First-principles data

crystal; space group; method; remark; result; measured
In2Na2Sb7As; P2_1/m, No. 11; hybrid DFT (HSE06); -; calculated minimum vertical gap between the valence and conduction bands 0.84 eV; -
SnZrSi2Se6; P312, No. 149; hybrid DFT (HSE06); -; calculated minimum vertical gap between the valence and conduction bands 1.64 eV; -
Sn4Rb2TeI8; I4/m, No. 87; HSEsol; -; "calculated minimum vertical gap between the valence and conduction bands 2.44 eV; calculated SOC-corrected band gap 2.06 eV; density ρ 4.88 g/cm³; E_compound − E_competing phases 35 meV/atom"; -
VTl5O5; P1, No. 1; hybrid DFT (HSE06); -; calculated minimum vertical gap between the valence and conduction bands 2.39 eV; -
HfPr3As2F7; P6_3/mmc, No. 194; hybrid DFT (HSE06); 4f levels left out; calculated minimum vertical gap between the valence and conduction bands 1.35 eV; -
AlGaMgSiN4; Pc, No. 7; hybrid DFT (HSE06); -; "calculated minimum vertical gap between the valence and conduction bands 5.17 eV; calculated SOC-corrected band gap 5.12 eV"; -
cubic GeTe; Fm-3m; hybrid DFT (HSE06); -; "calculated minimum vertical gap between the valence and conduction bands 0.44 eV; calculated SOC-corrected band gap 0.30 eV; density ρ 6.30 g/cm³; E_compound − E_competing phases 55 meV/atom"; "density = 6.14 g/cm³ (halite); GeTe (amorphous): optical gap = 0.5 eV (300 K, photon energy where absorption coefficient is 100 cm-1, optical absorption)"
alpha-bismuth telluride; -; hybrid DFT (HSE06); -; calculated minimum vertical gap between the valence and conduction bands 0.86 eV; smallest direct gap = 0.18 eV
MoWTe4; P-6m2, No. 187; hybrid DFT (HSE06); -; calculated minimum vertical gap between the valence and conduction bands 1.27 eV; -
BeZnSe2; P-4m2, No. 115; DFT (r2SCAN); -; calculated minimum vertical gap between the valence and conduction bands 3.01 eV; -
Rb2MoO4; Fd-3m; hybrid DFT (HSE06); -; "calculated minimum vertical gap between the valence and conduction bands 6.17 eV; calculated SOC-corrected band gap 6.11 eV"; -
arsenolite (arsenic trioxide); Fd-3m, No. 227; hybrid DFT (HSE06); -; calculated minimum vertical gap between the valence and conduction bands 5.47 eV; band gap = 4.0 eV (senarmontite type)
LaBiTh2O4; P4/nmm; hybrid DFT (HSE06); -; "calculated minimum vertical gap between the valence and conduction bands 1.04 eV; density ρ 9.56 g/cm³; E_compound − E_competing phases 87 meV/atom"; -
Ca2ZnAs2; Cmc21; hybrid DFT (HSE06); -; "calculated minimum vertical gap between the valence and conduction bands 1.62 eV; density ρ 4.09 g/cm³; E_compound − E_competing phases -64 meV/atom"; -
Sr3Se8; P2_1/c, No. 14; hybrid DFT (HSE06); -; calculated minimum vertical gap between the valence and conduction bands 1.68 eV; -
InZn2AgTe4; I-42m, No. 121; hybrid DFT (HSE06); -; calculated minimum vertical gap between the valence and conduction bands 1.52 eV; -
orthorhombic LaScO3; Pnma; hybrid DFT (HSE06); -; "calculated minimum vertical gap between the valence and conduction bands 5.87 eV; calculated SOC-corrected band gap 5.85 eV; density ρ 5.81 g/cm³; E_compound − E_competing phases -43 meV/atom"; band gap = 6.0 eV (onset of optical conductivity), density = 5.786 g/cm³ (perovskite, from unit-cell volume)
CsYHf2O6; P2/m; r2SCAN0; -; "calculated minimum vertical gap between the valence and conduction bands 5.63 eV; density ρ 6.06 g/cm³; E_compound − E_competing phases 65 meV/atom"; -
Ga3OCl5; P2_1/c, No. 14; hybrid DFT (HSE06); -; calculated minimum vertical gap between the valence and conduction bands 5.09 eV; -
MgLiSb; P4/nmm, No. 129; hybrid DFT (HSE06); -; calculated minimum vertical gap between the valence and conduction bands 1.43 eV; -
Mg2SbN3; P4_2/mnm, No. 136; hybrid DFT (HSE06); -; "calculated minimum vertical gap between the valence and conduction bands 2.79 eV; density ρ 4.20 g/cm³; E_compound − E_competing phases 82 meV/atom"; -
AlInSb2; R3m, No. 160; hybrid DFT (HSE06); -; calculated minimum vertical gap between the valence and conduction bands 1.17 eV; -
GaAlGe4As2; R3m; hybrid DFT (HSE06); -; calculated minimum vertical gap between the valence and conduction bands 1.00 eV; -
h-boron nitride; P6_3/mmc, No. 194; hybrid DFT (HSE06); -; calculated minimum vertical gap between the valence and conduction bands 6.02 eV; BN (hexagonal (layered), P63/mmc): smallest direct gap = 6.42 eV (film, 300 K, photocurrent excitation spectroscopy)